Simulation summary

We ran rev-vdW-DF2 on orthorhombic Cr₃C₂ and found that its effective isotropic shear modulus μ is 174 GPa, its polycrystalline Young's modulus E is 444 GPa, its aggregate Poisson's ratio is 0.277, its C11 is 497 GPa, its C12 is 227 GPa and its C13 is 242 GPa. In the lab, Cr3C2 (Pnma) shows a shear modulus of 182 GPa (polycrystal, ultrasonic interferometry), a Young's modulus of 386 GPa (Cr3C2 type) and a Poisson's ratio of 0.26 (polycrystal, ultrasonic interferometry). We ran LAK on CsH2PO4 (space group P21/m) and found that its effective isotropic shear modulus μ is 10.8 GPa, its polycrystalline Young's modulus E is 28.5 GPa, its aggregate Poisson's ratio is 0.324, its C11 is 83.1 GPa, its C12 is 18.7 GPa and its C13 is 11.7 GPa. When MnV2O4 (space group Fd-3m) is calculated with r2SCAN+U, the effective isotropic shear modulus μ is 59.2 GPa, the polycrystalline Young's modulus E is 160 GPa and the aggregate Poisson's ratio is 0.348. We ran MS2 on orthorhombic PbHfO₃ (space group Pbam) and found that its effective isotropic shear modulus μ is 77.5 GPa, its polycrystalline Young's modulus E is 196 GPa, its aggregate Poisson's ratio is 0.265, its C11 is 205 GPa, its C12 is 100 GPa and its C13 is 62.8 GPa.